formula; symmetry; measured; functional; remark; mean atomic volume [Å³/atom]
D024 HfPd3; #194; volume 15.57 Å³/atom (diffraction); B3LYP; -; 16.5
A15 Nb3Sn; #223; volume 18.42 Å³/atom (diffraction); optB88-vdW; -; 18.7
Ba6Ge25; #213; -; PBE0; -; 25.2
BiTeI; P3m1; -; RPBE; it relaxed far from the starting structure; 52.5
beta-Ag2Te; -; volume 22.58 Å³/atom (295 K, diffraction); RPBE; -; 24.7
Pb2(VO)3(SeO3)5; #62; volume 14.74 Å³/atom (293 K, diffraction); r2SCAN0; -; 14.6
ZnSc2S4 thiospinel; -; -; r2SCAN meta-GGA; -; 20.7
La2ZrS5; #62; volume 21.71 Å³/atom (100 K, diffraction); HSEsol; -; 21.2
InPS4; #82; volume 23.87 Å³/atom (diffraction); revTPSS; -; 24.9
NaInO2; #166; -; B3LYP; -; 12.7
Hg3Se2Br2; #12; volume 28.79 Å³/atom (diffraction); r2SCAN-L; -; 30.4
orthorhombic FeSe2; -; volume 16.48 Å³/atom (50 K, diffraction); PBE+D3; -; 16.1